Ru4NbTaSc2 in P4/mmm, periodic 1/1 multilayer by PBEsol -> theoretical bandgap energy 0.00 eV
WMoSe2Te2 in P-6m2, periodic 1/1 multilayer by PBE+D3(BJ) -> electron effective mass 0.71 m₀
ferroelectric lithium niobate in R3c by PBEsol -> atomic volume 10.5 Å³/atom; vs measured: volume = 10.63 Å³/atom (293 K, diffraction)
GaAlIn2O6 in R3, periodic 1/1 multilayer by PBE -> Debye temperature derived from elastic moduli 526.5 K
AgGaTe2 in P3m1 by LDA -> D(E) averaged from about 0.4 eV below to about 0.4 eV above EF 0.309 states/eV per atom
CuAu3Sb4 in P2/m by r2SCAN -> D(E) averaged from about 0.4 eV below to about 0.4 eV above EF 0.411 states/eV per atom
ZrSeTe, sheet, two layers, turned 180°, Se over Se by LDA+SOC -> D(E) averaged from about 0.2 eV below to about 0.2 eV above EF 0.289 states/eV per atom
NaBiSe2 in P3m1 by PBE -> electron effective mass 0.55 m₀
Cu3TeSe in Pm, periodic 2/2 multilayer by r2SCAN (remark: doubtful: it includes the strain energy of another functional's geometry) -> ΔEf -0.09 eV/atom
PdPtSiGe in Pmc2_1, periodic 1/1 multilayer by PET-OMAD-S (machine-learned potential) -> G_VRH 52.90 GPa, E_VRH 142.7 GPa, highest Gamma-point phonon wavenumber of the calculated cell 353.6 1/cm
Bi2SeTe2, sheet, two layers, parallel, Te over Se by HSEsol (remark: doubtful) -> electron affinity 5.31 eV
PbCl2 (lead chloride), sheet, two monolayers in the same orientation, chlorine above chlorine by HSE06@PBE -> theoretical bandgap energy 4.01 eV